PBE predicts that a sheet of SnSSe has a mean 2D Young's modulus of 59.85 N/m. HSE06@PBE gives Cs4Au6S5 (P31m) (-0.5% uniaxial deformation along [11-20]) a computed VBM–CBM gap of 3.12 eV. PBE+D3(BJ) predicts that Na3Bi2 (C2/c) (+2.4% uniaxial deformation along [100]) (remark: doubtful) has a D(E) averaged from about 0.2 eV below to about 0.2 eV above E_F of 0.301 states/eV per atom. PBE gives Zr3Si3N8 (R3) (-4.5% equibiaxial strain in (0001)) an average electron effective mass of 1.50 m₀. PBE predicts that baddeleyite-type titanium(IV) oxide (P2_1/c) has a computed VBM–CBM gap of 2.24 eV. As measured, TiO2 (phase not stated) has a band gap of 3.0 eV (bulk). PBE gives LiMn2Ge3 (I4_1/amd) a net spin moment of 0.00 μB per atom. PBEsol predicts that ordered Mg0.5Zn0.5O (P3m1) has a relative energy vs. the Fmm2 polymorph of -15.29 meV/atom. r2SCAN gives a sheet of Nb2Se3Te (+1% biaxial strain in its plane) a D(E) averaged from about 0.2 eV below to about 0.2 eV above E_F of 0.775 states/eV per atom. HSE06@PBE predicts that CdGeO2 (Pnma) has a computed direct gap E_g,dir of 2.891 eV. r2SCAN predicts that HfV5CN5 (P3m1) (-1.2% equibiaxial strain in (0001)) has an atomic volume of 9.2 Å^3/atom. GW (G0W0@PBE) gives ordered Ge0.25Sn0.75S (Cm) (at 2 GPa) a computed direct gap E_g,dir of 0.998 eV. Experimentally, Ge0.25Sn0.75S (Pnma) has a smallest direct gap of 1.31 eV (nanostructure, diffuse reflectance). PBEsol gives ZrSiC2 (P63mc) (-3% biaxial strain in the (0001) plane) an average electron effective mass of 0.42 m₀. rev-vdW-DF2 predicts that arsenic sulfoiodide (Pnma) (-1% equibiaxial strain in (001)) has a strain energy per atom of 0.931 meV/atom and an average in-plane normal stress (+ tensile, − compressive) of -0.523 GPa. GW (G0W0@PBE) gives TiAsCl (P3m1) (+3% biaxial strain in the (0001) plane, other dimensions held) a computed direct gap E_g,dir of 1.605 eV. PBEsol predicts that KFe2P2 (I4/mmm) has an atomic volume of 17.4 Å^3/atom. PBE gives elemental thallium (P6_3/mmc) (+1% biaxial (0001) strain at constant perpendicular cell length) (remark: doubtful: the k-mesh, or the interpolation on it, may be too coarse; without LO-TO splitting) an ω_max(Γ) of 78 cm-1. r²SCAN+rVV10 gives Hf2Zr2Ti3N7 (R3m) (+1.5% biaxial (0001) strain at constant perpendicular cell length) a D(E) averaged from about 0.4 eV below to about 0.4 eV above E_F of 0.347 states/eV per atom. PBE predicts that hexagonal tungsten monocarbide (P-6m2) (-3% equibiaxial strain in (0001)) has an atomic volume of 10.0 Å^3/atom. Measurements on unstrained WC (P-6m2) find a volume of 10.38 Å³/atom (300 K, diffraction). r2SCAN gives Hf6ZrN7 (C2/m) (+0.8% equibiaxial strain in (001)) a D(E) averaged from about 0.4 eV below to about 0.4 eV above E_F of 0.306 states/eV per atom, a strain energy per atom of 2.372 meV/atom and an average in-plane normal stress (+ tensile, − compressive) of 4.318 GPa. LDA gives In2AlSbAs2 (I-4m2) (-3% equibiaxial strain in (001)) an atomic volume of 27.1 Å^3/atom. PBE gives infinite-layer CaCuO2 a compression modulus of 120 GPa. Experimentally, it has a bulk modulus of 96 GPa. PBE+U gives K2Bi2Fe2O7 (P-3m1) an atomic volume of 20.5 Å^3/atom. PBE+rVV10L gives ordered Sn0.5Si0.5O2 (F-43m) an average electron effective mass of 0.47 m₀. PET-OMAD-S (machine-learned potential) predicts that ordered Ba0.5Sr0.5Cd5 (P6/mmm) has a lowest zone-center optical phonon frequency (negative if imaginary) of 38.19 cm-1. GFN1-xTB (tight binding) gives ZrTi6N7 (C2/m) (+0.75% equibiaxial strain in (001)) an atomic volume of 9.3 Å^3/atom. rev-vdW-DF2 predicts that rhombohedral graphite (carbon) has a relative energy vs. the P63/mmc polymorph of 0.16 meV/atom. rigid-ion Morse (force field) predicts that Nd2ZnTiO6 (P4/mmm) (remark: without LO-TO splitting) has an ω_max(Γ) of 759 cm-1. r2SCAN predicts that Sn4GeSi7 (Cm) (+2% uniaxial deformation along [010], cell otherwise fixed) has a mean nearest-neighbour distance of 2.471 Å, a minimum first-shell distance around Si of 2.376 Å and a distance from silicon to the furthest atom in its first coordination sphere of 2.630 Å. MACE-MPA-0 (machine-learned potential) gives In3GaAlN5 (Cm) a Voigt–Reuss–Hill shear modulus of 76.05 GPa, a Hill Young's modulus E_H of 197.2 GPa, a polycrystalline Poisson's ratio ν (Hill average) of 0.296, a longitudinal sound velocity v_l (polycrystalline) of 6.138 km s⁻¹, an aggregate shear-wave velocity V_S of 3.303 km s⁻¹ and a Debye temperature Θ_D from the average sound velocity of 477.2 K. PBE gives AgCd2CCl (P4/mmm) a lowest zone-center optical phonon frequency (negative if imaginary) of -71.72 cm-1. PBE predicts that Cu3Au-type Pt3Pb has a N(E_F) of 0.316 states/eV per atom and a mean carrier speed at the Fermi energy of 2.657 10⁵ m/s. MACE-MPA-0+D3(BJ) (machine-learned potential) gives Sn5O6 (P2_1/c) (-1% uniaxial deformation along [001]) a strain energy per atom of 0.335 meV/atom and a uniaxial stress (tension positive) of -0.604 GPa.